{"compound": "NbTi2CN2", "space_group": "Imm2", "method": "PBE", "formation energy [eV per atom]": -1.45}
{"compound": "Pd2CoRuSi8", "space_group": "P4mm", "system": "-1.5% biaxial strain parallel to (001)", "method": "PET-OMat-S (machine-learned potential)", "volume [Å³ per atom]": 15.0}
{"compound": "YSc4AlN6", "space_group": "Pm", "system": "+3.6% shear strain between [001] and [010]", "method": "HSE06", "computed smallest direct gap [eV]": 1.142}
{"compound": "AlRhMo", "space_group": "Pmmm", "method": "SevenNet-0 (machine-learned potential)", "formation energy [eV per atom]": 0.03}
{"compound": "Al5YN6", "space_group": "P-3m1", "system": "at the lattice parameters of YGa5N6", "method": "PBE0@PBE", "computed band gap [eV]": 2.48}
{"compound": "Al2CaGe2", "space_group": "P-3m1", "method": "PBE", "density of states within about 0.2 eV of the Fermi level [states/eV per atom]": 0.113}
{"compound": "Ta2W3CN4", "space_group": "Amm2", "method": "PET-OMat-S (machine-learned potential)", "lowest optical phonon at the zone centre (negative if imaginary) [cm⁻¹]": 77.11}
{"compound": "HFeO2", "space_group": "Pmn21", "method": "rSCAN", "density of states within about 0.2 eV of the Fermi level [states/eV per atom]": 0.151, "spin polarisation near the Fermi level [%]": -99.99, "largest spin moment on one atom [μB]": 0.968, "experiment": "HFeO2 (α (goethite), Pnma): ordered moment = 4 μB (for Fe)"}
{"compound": "cubic lead(II) titanate", "method": "WC", "volume [Å³ per atom]": 12.1, "experiment": "PbTiO3 (P4mm): volume = 12.63 Å³/atom (diffraction)"}
{"compound": "CuAsCl4", "space_group": "C2/m", "system": "on the lattice of CuSbCl4", "method": "PBEsol0", "computed band gap [eV]": 2.16}
{"compound": "alpha-tungsten monocarbide", "system": "+0.5% biaxial strain parallel to (0001)", "method": "PBE", "volume [Å³ per atom]": 10.6, "experiment": "unstrained WC (P-6m2): volume = 10.38 Å³/atom (300 K, diffraction)"}
{"compound": "MnCd2O4", "space_group": "I41/acd", "method": "r²SCAN", "largest spin moment on one atom [μB]": 2.880}
{"compound": "α-BiB3O6", "space_group": "C2", "system": "-0.8% uniaxial strain along [001]", "method": "PET-OMAD-S (machine-learned potential)", "energy relative to the unstrained cell [meV/atom]": 0.271, "uniaxial stress, positive in tension [GPa]": -0.917}
{"compound": "SnGe3O8", "space_group": "Cmmm", "system": "-3% uniaxial strain along [001]", "method": "PBE", "lattice constant a [Å]": 6.503, "lattice constant b [Å]": 6.578, "lattice constant c [Å]": 5.819, "density [g/cm³]": 6.199, "mean distance to the nearest neighbour [Å]": 1.903, "shortest distance from Sn to its first shell of neighbours [Å]": 2.020}
{"compound": "Bi2Na2S3Se", "space_group": "Imm2", "method": "PBE", "lattice constant a [Å]": 5.725, "lattice constant b [Å]": 5.795, "lattice constant c [Å]": 11.95, "density [g/cm³]": 5.354, "mean distance to the nearest neighbour [Å]": 2.838, "shortest distance from Na to its first shell of neighbours [Å]": 2.863}
{"compound": "Sn4Pt", "space_group": "Ccce", "method": "rev-vdW-DF2", "density of states within about 0.2 eV of the Fermi level [states/eV per atom]": 0.336}